First-principles data

With HSE06, we obtain for a (11-20) slab of ordered Mg2Si0.5Ge0.5 (space group R-3m) (4.5 Å thick layer) a calculated smallest direct gap of 0.900 eV. Calculations on a (11-20) slab of Ge3SSeTe (space group P3m1) (5.9 Å thick layer) with r²SCAN yield a calculated smallest direct gap of 1.254 eV. With LDA, we obtain for a two-dimensional crystal of Bi2Sb2STeSe4 (space group Pm) (number of layers: 1) a calculated smallest direct gap of 1.116 eV. Calculations on a (11-20) film of BAlN2 (about 9 Å thick (on the ordered crystal's own axes)) with PBE0@PBE yield a calculated smallest direct gap of 4.651 eV. Calculations on a (010) slab of ordered In0.5Al0.5P (space group Pmc2_1) (13.8 Å thick layer) with r²SCAN yield a calculated smallest direct gap of 2.096 eV. In experiments on In0.5Al0.5P (alloy, F-43m), the smallest direct gap is 2.61 eV (film, 6e+17 carriers per cm³, p-type cladding layer in laser structure, photoreflectance). With HSE06+D3(BJ), we obtain for ordered CdS0.5Se0.5 (space group P3m1) a calculated smallest direct gap of 1.670 eV. With HSE06@PBE, we obtain for the (100) surface of SnSi3 (space group P2/m) (5.7 Å film, hydrogen-capped) a calculated smallest direct gap of 2.021 eV. With PBE+D3, we obtain for a (010) slab of ordered Mg0.25Zn0.75O (space group Amm2) (11.9 Å thick layer) (remark: doubtful: the gap is so narrow that the bands may be crossed or inverted) a calculated smallest direct gap of 0.090 eV. Experimentally, Mg0.25Zn0.75O (alloy, wurtzite, P63mc) has a band gap of 3.8 eV (film, 300 K, optical absorption). With HSE06@PBE, we obtain for a two-dimensional crystal of MoSSe (space group P3m1) (3-layer) a calculated smallest direct gap of 2.014 eV. Calculations on the (001) surface of GeSiO4 (space group P21/c) (9.4 Å film) with HSE06@PBE yield a calculated smallest direct gap of 4.495 eV. With LDA, we obtain for Cs2PtC2 (space group P-3m1) a calculated smallest direct gap of 1.235 eV. Calculations on the (100) surface of ZnSnO3 (space group C2/m) (19.0 Å film) with HSE06@PBE yield a calculated smallest direct gap of 2.257 eV. As measured, bulk ZnSnO3 (R-3) has an optical gap of 3.7 eV (at an unstated temperature, by optical absorption). Calculations on a (010) slab of In3GaP2As2 (space group Cm) (4.2 Å thick layer) with HSE06@PBE yield a calculated smallest direct gap of 2.452 eV. Calculations on a (010) slab of ordered Ga0.5Al0.5Sb (space group Pmc2_1) (7.5 Å thick layer) with r²SCAN yield a calculated smallest direct gap of 1.082 eV. Calculations on a sheet of Si4H (with Br for the outermost H) with HSE06@PBE yield a calculated smallest direct gap of 2.316 eV. With GGA-PBEsol, we obtain for the (010) surface of BaAg2SnS4 (space group I222) (3.6 Å film) a calculated smallest direct gap of 2.070 eV. With HSE06, we obtain for delafossite LaCuO2 (space group R-3m) a calculated smallest direct gap of 4.207 eV. With HSE06@PBE, we obtain for K2PdO2 (space group Immm) a calculated smallest direct gap of 3.315 eV. Calculations on ordered Mg0.5Hg0.5Se (space group R3m) with HSE06@PBE yield a calculated smallest direct gap of 1.056 eV. Calculations on a sheet of orthorhombic GeS (space group Pnma) (3 layers) with PBE0@PBE yield a calculated smallest direct gap of 2.652 eV. Experimentally, bulk GeS (Pnma) has a smallest direct gap of 1.6 eV (single crystal, room-temperature absorption). Calculations on a (11-20) slab of 2H-aluminium phosphide (5.8 Å thick layer) with HSE06@PBE yield a calculated smallest direct gap of 2.285 eV. Experimentally, bulk AlP (F-43m) has a smallest direct gap of 3.62 eV. With GGA-PBEsol, we obtain for a (100) slab of ordered PbSe0.8Te0.2 (space group C2/m) (6.3 Å thick layer) a calculated smallest direct gap of 0.575 eV. Calculations on a (11-20) slab of lanthanum copper oxysulfide (LaCuOS) (space group P-6m2) (4.0 Å thick layer) with HSE06 yield a calculated smallest direct gap of 3.236 eV. Experimentally, bulk LaCuOS (ZrCuSiAs type, P4/nmm) has a band gap of 3.1 eV. With GGA-PBEsol, we obtain for a (100) slab of SrPbHf2O6 (space group I-42m) (5.7 Å thick layer) a calculated smallest direct gap of 3.812 eV. Calculations on a (100) slab of PbSn4SeTe4 (space group I4mm) (4.5 Å thick layer) with GGA-PBE yield a calculated smallest direct gap of 1.051 eV. Calculations on β-YDS (space group C2/m) with PBE0@PBE yield a calculated smallest direct gap of 7.481 eV. With HSEsol, we obtain for a (010) slab of ScCu2InO4 (space group C2/m) (8.1 Å thick layer) a calculated smallest direct gap of 1.960 eV. With rev-vdW-DF2, we obtain for a two-dimensional crystal of Hf2PS2Cl (space group Pm) (2-layer) a calculated smallest direct gap of 0.320 eV. With HSE06@PBE, we obtain for TlBS3 (space group P2_1/c) a calculated smallest direct gap of 2.765 eV. Calculations on WSTe (space group R3m) with vdW-DF yield a calculated smallest direct gap of 1.666 eV. Calculations on a (010) slab of baddeleyite (zirconium oxide) (10.4 Å thick layer) with HSE06@PBE yield a calculated smallest direct gap of 3.494 eV. In the lab, bulk ZrO2 (monoclinic, P21/c) shows a smallest direct gap of 5.3 eV (electron energy loss spectroscopy). Calculations on silicon carbide (SiC) (space group P-6m2) with HSE06@PBE yield a calculated smallest direct gap of 2.806 eV. When SiC (cubic, F-43m) is measured, the smallest direct gap is 6.0 eV (300 K).